Calculated properties

[HSE06+BSE] rhombohedral Y3ScO6 (yttrium scandium oxide) [R-3], [0001] axis strained by +4.5%, remaining dimensions unchanged: refractive index at 589 nm including excitonic effects = 2.059
[SOGGA] rhombohedral Ni-Ag-Cu compound NiAgCu5 [R3m] (remark: doubtful: it includes the strain energy of another functional's geometry): E_f = 0.1 eV per atom
[TPSS] hexagonal NaLuTe2 (sodium lutetium telluride) [P-6m2]: mean density of states in a window of roughly ±0.4 eV centred on EF = 0.420 states/eV per atom
[PBEsol] rhombohedral Ti3Nb2V2N7 (titanium niobium vanadium nitride) [R3m], P = 20 GPa: cell volume per atom = 9 Å3/atom
[PET-MAD-S 1.6+D3(BJ) (machine-learned potential)] monoclinic Sb4SSeTe4 [Cm]: cell volume per atom = 30 Å3/atom
[HSE06+D3] triclinic C19H14F6N2 [P-1], P = 1 GPa: cell volume per atom = 9 Å3/atom; vs measured: C19H14F6N2 (P-1) at ambient pressure: volume = 10.38 Å³/atom (90 K, diffraction)
[r2SCAN] monoclinic Zr3TiCo4Ge4 (zirconium titanium cobalt germanide) [Pm], +0.8% uniaxial strain parallel to [100]: mean density of states in a window of roughly ±0.4 eV centred on EF = 0.682 states/eV per atom, strain energy = 0.563 meV/atom, σ (uniaxial, tension positive) = 1.661 GPa
[GW (G0W0 from r2SCAN)] orthorhombic ordered MgTe0.2Se0.8 [Immm]: calculated band gap = 2.1 eV
[LDA+SOC] MnPdP [Pmmn], spins up-down-up-down: net spin moment = 0.0 μ_B/atom
[r2SCAN] monoclinic Co3Ru2Si5 (cobalt ruthenium silicide) [C2/m]: Ru-site bond length averaged over the 12 nearest neighbours = 2.599 Å
[r2SCAN+SOC] cubic MoBr3 (molybdenum bromide) [Pm-3m] (remark: not the ground state): calculated band gap = 0.0 eV
[TPSS] tetragonal Bi2Ti2Sr2OF2 [I4/mmm]: calculated band gap = 0.0 eV
[r2SCAN] Zn3Sn3Se5Te [C2/m]: Zn-site bond length averaged over the 6 nearest neighbours = 2.883 Å
[PBEsol] CeBiTe [P4/nmm], -4.5% biaxial strain in the (100) plane: calculated band gap = 0.0 eV
[HSE06+D3] monoclinic C4H4N6Te5 [P2_1/c]: density ρ = 3.435 g/cm3, mean distance to the closest neighbouring atom = 1.517 Å, unit cell dimension a = 9.366 Å, cell length b = 15.85 Å, lattice parameter c = 11.82 Å, angle between the a and c axes of the conventional cell = 121.4 degrees
[PET-OMat-S (machine-learned potential)] tetragonal InY4Te2S [I4/mmm]: K0 = 63 GPa